DFT results

Li3AlH6 [R-3], Hg substituting for Al (site 2 of 2), 1 in 4 / mBJ / theoretical widest gap near the Fermi level: 3.212 eV / theoretical gap between filled and empty levels: 0.000 eV
ordered AlAs0.875P0.125 [P3m1] / PBEsol / electron effective mass: 0.30 electron masses
C49 HfSi2 [Cmcm], (110) surface, 3.6 Å film / PW91 (remark: doubtful) / density of states within about 0.2 eV of the Fermi level: 0.627 states/eV per atom
zinc blende Si0.5Ge0.5 [F-43m], neutral silicon on the germanium site (SiGe), 32-atom cell / HSE06@PBE (remark: doubtful: the k-points may have missed a band edge, or a crossing of bands) / theoretical widest gap near the Fermi level: 1.157 eV / theoretical gap between filled and empty levels: 1.157 eV; vs measured: Si0.5Ge0.5 (alloy, amorphous): optical gap = 1.45 eV (film, hydrogenated a-Si,Ge:H, about 50 at.% Ge, glow discharge, Tauc plot)
CaSiGe(11-20) slab [R3m], 11.7 Å film / LDA / work function: 3.32 eV
LiSn [P2/m], (110) surface, 5.4 Å film / LDA / work function: 3.73 eV
ThCr2Si2-type BaRh2As2 [I4/mmm], (101) surface, 7.7 Å film / r2SCAN / mean distance to the nearest neighbour: 2.572 Å / distance between the film's outermost nuclei: 6.627 Å / shortest distance between two atoms: 2.352 Å
rutile (titanium dioxide), (001) slab, 5.9 Å film / PBEsol / ionization energy: 6.92 eV; vs measured: ionisation energy = 7.36 eV (single crystal, (001) face, photoelectron spectroscopy)
FeRuBr6 [R3] / rev-vdW-DF2 (remark: doubtful) / lattice constant a: 6.359 Å / lattice constant c: 17.71 Å / density: 5.110 g/cm³ / mean distance to the nearest neighbour: 2.502 Å / mean spacing of the layers: 5.905 Å
BiSbSeTe2 [P1], neutral bismuth monovacancy (VBi) (next to 2 Se and 4 Te), 30-atom cell, from the pure elements / LDA (remark: doubtful) / formation energy: 2.13 eV
Zn8Cd2TeS5Se4 [Pm] / PBE / hole mass (harmonic mean over directions): 0.343 m_e
Ga3PAs2 [P3m1], germanium replacing phosphorus (GeP) (site 1 of 2), 1 in 6 / HSE06 (remark: doubtful) / net spin moment of the cell: 0.004 μB / largest spin moment on one atom: 0.001 μB
Ba4Cl5F3 [Pm] / PBE+D3(BJ) / theoretical band gap: 5.49 eV
ordered In0.75Ga0.25N [P63mc] / LDA / lattice constant a: 6.817 Å / lattice constant c: 5.529 Å
W (tungsten), (001)-oriented film, about 14 Å thick, with Mo for the outermost W / PBEsol / theoretical band gap: 0.00 eV
Zn2YLaCs2Te6 [C2/m] / PBE / electron effective mass: 0.35 electron masses